Crystal & Symmetry & Functional & Result & experiment \\
\hline
rutile-type cobalt(II) fluoride & - & r²SCAN+U & pressure coefficient of the band gap dE_g/dP -19.7 meV/GPa; calculated change in band gap per unit volumetric strain 2.25 eV; calculated change in the smallest direct energy gap per unit volumetric strain 1.76 eV; normalized volume derivative of the magnetic moment, (V/M)(dM/dV) 0.06; B 114 GPa & bulk modulus 108.7 GPa \\
C₆H₁₆Cl₂CuN₈O₂S₂ & P2₁/c, No. 14 & r²SCAN+rVV10 & calculated band gap 1.28 eV & - \\
RbPuGeSe₃ & P2₁/m, No. 11 & r²SCAN+rVV10 & m_h* along b 2.2 mₑ; hole effective mass along [101] 11 mₑ & - \\
Y8RuAu2 & C2/m & r2SCAN & DOS at E_F with SOC 0.65 per eV per atom & - \\